{"formula": "HfSSe", "sg": "No. 156", "case": "-1.5% uniaxial strain along [1-100]", "xc": "GLLB-SC", "calculated bandgap [eV]": 1.05}
{"formula": "CsBrF", "sg": "No. 139", "case": "+1.5% biaxial strain in the (001) plane, other dimensions held", "xc": "DFT (PBEsol)", "average nearest-neighbor distance ⟨d_NN⟩ [angstrom]": 2.571, "distance from fluorine to the closest atom in its first coordination shell [angstrom]": 2.418, "maximum first-shell bond length around fluorine [angstrom]": 2.418}
{"formula": "GaBePt2", "sg": "No. 225", "xc": "SevenNet-0 (machine-learned potential)", "min. optical phonon freq. at Γ (imag. as negative) [cm-1]": -155.9}
{"formula": "In4P2AsSb", "sg": "No. 160", "xc": "PET-OMat-S (machine-learned potential)", "volume [Å^3/atom]": 29.6}
{"formula": "CoFeP2O8", "sg": "No. 11", "xc": "PBE+U", "maximum local spin moment [μ_B]": 4.330}
{"formula": "CsCeO2", "sg": "P4/mmm", "xc": "MACE-MPA-0 (machine-learned potential)", "remark": "doubtful: it relaxed to a cell whose proportions differ from the given one's by over 8%", "min. optical phonon freq. at Γ (imag. as negative) [cm-1]": -90.66}
{"formula": "ZrHfPb2O6", "sg": "No. 123", "xc": "LAK", "remark": "doubtful", "electron effective mass [m_e]": 0.30}
{"formula": "tetragonal NaNbO3", "sg": "P4/mbm", "xc": "DFT (PBE)", "remark": "doubtful", "electron effective mass [m_e]": 0.42}
{"formula": "CaCoCl5", "sg": "C2/c", "xc": "DFT (PBEsol)", "D_calc [g/cm³]": 2.972, "average nearest-neighbor distance ⟨d_NN⟩ [angstrom]": 2.302, "cell length a [angstrom]": 10.33, "unit cell dimension b [angstrom]": 7.229, "cell length c [angstrom]": 8.964, "β (conventional cell) [degrees]": 112.7}
{"formula": "Ti4Ni3P8", "sg": "P-4m2", "xc": "DFT (r2SCAN)", "D(E) averaged from about 0.4 eV below to about 0.4 eV above E_F [states/eV per atom]": 0.425}
{"formula": "face-centered cubic W", "xc": "GFN1-xTB (tight binding)", "volume [Å^3/atom]": 16.9, "measured": "W (Im-3m): volume = 15.85 Å³/atom (diffraction)"}
{"formula": "GeSSe", "case": "sheet, -3% biaxial strain in its plane", "xc": "hybrid DFT (HSE06)", "remark": "doubtful: the result may owe much to the strain of another method's geometry", "calculated bandgap [eV]": 0.27}